Task: estimate the GGA-PBEsol result for Ti2Co3NiSiGe3 [P1] (+1% uniaxial strain along [100]).
Answer: volume 13.4 Å³/atom

Q: What does r2SCAN meta-GGA give for Rh [R-3m]?
A: The volume is 13.8 Å³/atom.
Experiment gives Rh (Fm-3m) a volume of 13.75 Å³/atom (diffraction).

Q: What does TM give for SnSe [P63mc]?
A: The volume is 33.2 Å³/atom.
Measurements on SnSe (Fm-3m) find a volume of 27.27 Å³/atom (diffraction).

Q: What does r2SCAN+D3(BJ) give for CFN [P4/nmm]?
A: The volume is 17.0 Å³/atom.

Task: estimate the HSE06 hybrid DFT result for Nb4WCr3N4 [Amm2] (uniaxially strained by +0.5% along [100]).
Answer: volume 11.3 Å³/atom

Q: What does r2SCAN meta-GGA give for Ga2Sn4BiAs [Aem2] (ε_biax = +2.4% in the (001) plane)?
A: The volume is 32.2 Å³/atom.

Q: What does PET-OMAD-S (machine-learned potential) give for Si5CSn4 [R3m]?
A: The volume is 23.1 Å³/atom.

Q: What does MACE-MPA-0 (machine-learned potential) give for CuNiAl12 [R-3]?
A: The volume is 15.4 Å³/atom.

Task: estimate the r2SCAN meta-GGA result for diplatinum silicide (Pt2Si) [P-62m].
Answer: volume 14.6 Å³/atom
As measured, Pt2Si (I4/mmm) has a volume of 15.49 Å³/atom (diffraction).

Task: estimate the GGA-PBEsol result for Sr2SnIrO6 [C2/m].
Answer: volume 12.7 Å³/atom

Task: estimate the r2SCAN meta-GGA result for Ti2FeIr2PdZnGa [I212121] (uniaxially strained by -1.2% along [100]).
Answer: volume 13.8 Å³/atom

Q: What does GGA-PBEsol give for U4ReOsAl6 [P-3m1] (uniaxially strained by +1.5% along [0001])?
A: The volume is 17.7 Å³/atom.